Compound; Symmetry; Case; Method; Remark; Result; experiment
AuFePd2; P4/mmm; Al(Fe), substitution level 1/8; DFT (PBEsol); -; "a 2.784 Å; c 7.511 Å; average of the 12 shortest interatomic distances from the doping site 2.675 Å; atomic volume change ΔΩ/Ω0 0.299 %"; -
Mo3S2Te6W; Imm2; Br(Te) (next to 3 Mo), substitution level 1/12; r²SCAN+rVV10; -; "a 3.454 Å; cell length b 27.94 Å; c 5.942 Å; average of the 3 shortest interatomic distances from the doping site 2.678 Å; atomic volume change ΔΩ/Ω0 -0.552 %"; -
LaNNiSi; P4/nmm; P(N), substitution level 1/8; DFT (r2SCAN); -; "a 3.877 Å; c 8.397 Å; average distance from the dopant atom to the nearest neighboring atom 2.190 Å; atomic volume change ΔΩ/Ω0 3.443 %"; -
CMn6N2; P-31m; -; DFT (r2SCAN); -; "a 4.881 Å; c 4.387 Å"; -
MoS8Ta2W; Imm2; -; r²SCAN+D3(BJ); -; "a 3.245 Å; cell length b 24.59 Å; c 5.622 Å"; -
AlC2Ta2Zr; P6_3/mmc; Nb(Zr), substitution level 1/8; DFT (r2SCAN); -; "a 3.156 Å; c 19.25 Å; average of the 6 shortest interatomic distances from the doping site 2.286 Å; atomic volume change ΔΩ/Ω0 -0.618 %"; -
zircon-type scandium vanadate; I4_1/amd; -; hybrid DFT (HSE06); -; "a 6.775 Å; c 6.098 Å"; a = 6.78, c = 6.135 Å (powder)
CaS2Y; R-3m; Pb(Ca), substitution level 1/7; DFT (r2SCAN); -; "a 3.950 Å; c 19.71 Å; average of the 6 shortest interatomic distances from the doping site 2.905 Å; atomic volume change ΔΩ/Ω0 1.530 %"; -
Al2CoIr2Ti2V; P-4m2; Ge(Al), substitution level 1/8; DFT (r2SCAN); -; "a 4.294 Å; c 6.090 Å; average of the 14 shortest interatomic distances from the doping site 2.813 Å; atomic volume change ΔΩ/Ω0 0.140 %"; -
Mo2NbSe4Te2; -; W(Mo) (next to 6 Se) in a sheet, substitution level 1/6; DFT (r2SCAN); doubtful: the cells may differ in a second way, such as a distortion that only some of them made, so their differences needn't come from the stated change; "a 3.391 Å; cell length b 17.93 Å; height difference Δz between the highest and lowest atoms 3.950 Å; ΔA_atom/A_atom 0.823 %"; -
AlAsSZn; R3m; Hg(Al), substitution level 1/16; DFT (r2SCAN); -; "a 3.935 Å; c 19.18 Å; average of the 4 shortest interatomic distances from the doping site 2.575 Å; atomic volume change ΔΩ/Ω0 0.739 %"; -
GeNi7P2Sb2; I4/mmm; -; DFT (r2SCAN); -; "a 3.571 Å; c 27.20 Å"; -
As2CdSr2; Cmc2_1; -; DFT (r2SCAN); -; "a 4.461 Å; cell length b 16.96 Å; c 7.665 Å"; a = 4.446, b = 16.904, c = 7.588 Å (single crystal, single-crystal X-ray diffraction, on the paper's own axes)
L12-ordered Au3Cu; -; -; DFT (r2SCAN); -; "a 4.011 Å; density 16.84 g/cm³; average nearest-neighbour interatomic distance 2.837 Å; mean interatomic distance between copper and its 12 nearest neighbouring atoms 2.837 Å"; a = 3.985 Å (cP4)
B3 lithium chloride; -; Pb(Li), substitution level 1/27; DFT (r2SCAN); -; "a 5.532 Å; average of the 4 shortest interatomic distances from the doping site 2.910 Å; atomic volume change ΔΩ/Ω0 3.614 %"; -
Zr2NiAl8; P4/mmm; -; DFT (r2SCAN); -; "a 4.096 Å; c 10.78 Å"; -